We ran vdW-DF2 on scacchite (MnCl2) (remark: in its own antiferromagnetic order) and found that its magnetic moment is 0.00 μB/atom.
Experimentally, LiH (Fm-3m) has a volume of 8.45 Å³/atom (diffraction). When LiH (space group Fm-3m) is calculated with r2SCAN+D4, the atomic volume is 7.9 Å^3/atom.